DFT results

Formula & Symmetry & Case & Method & Cell volume per atom [Å3/atom] & experiment \\
\hline
Zn5STe4 & R3m & - & LDA & 26 & - \\
Zn6AlSn & R-3m & - & PBE & 18 & - \\
AlBP2 & P3m1 & - & r²SCAN & 16 & - \\
ordered Sn0.5Si0.5O2 & I-4m2 & - & MACE-MPA-0 (machine-learned potential) & 12 & - \\
PbGe2Te3 & P-3m1 & - & PBE & 30 & - \\
InGa3Al2P6 & P3m1 & - & r²SCAN & 21 & - \\
ordered Si0.5Sn0.5 & P63mc & pressurized to 2 GPa & PBEsol & 26 & - \\
pyrite-type ZnSe2 & - & - & revPBE+D3(BJ) & 20 & - \\
ordered Sn0.125Si0.875 & P3m1 & - & GFN1-xTB (tight binding) & 23 & - \\
ordered Ga0.5Al0.5N & P3m1 & - & LDA & 11 & - \\
Ge5Si7 & P3m1 & - & PET-OMat-S (machine-learned potential) & 22 & - \\
Y2AlN3 & P-3m1 & pressurized to 8 GPa & PBE & 12 & - \\
sphalerite ZnTe & - & - & CHGNet 0.3.0 (machine-learned potential) & 30 & volume 28.22 Å³/atom (diffraction) \\
Mo4S3Se4Te & Pm & -1% uniaxial strain along [010] & PBE+D3(BJ) & 19 & - \\
SnSSe & R3m & - & PBE+D3(BJ) & 23 & - \\
B2 CoFe & Pm-3m & - & PBEsol & 11 & volume 11.66 Å³/atom (diffraction) \\
B2 NiAl & - & - & PBE & 12 & volume 11.96 Å³/atom (diffraction) \\
MoNb2N3 & P-3m1 & - & PET-OMat-S (machine-learned potential) & 11 & - \\
Ta2TiC3 & P-3m1 & -1.2% [0001] uniaxial strain & PBE & 11 & - \\
Al3PAs2 & Imm2 & +1% [010] uniaxial strain & PBEsol & 22 & - \\
ordered Sn1.5Ge2.5C & Imm2 & -1.5% biaxial strain parallel to (001) & MACE-MPA-0 (machine-learned potential) & 21 & - \\
GeS & F-43m & - & optB88-vdW & 29 & GeS (Pnma): volume 20.48 Å³/atom (diffraction) \\
Sr2RuFeO6 & P4/mmm & +0.75% [110] uniaxial strain & PBEsol & 12 & - \\
YCoNb2O8 & P2/c & - & PBE+U & 12 & - \\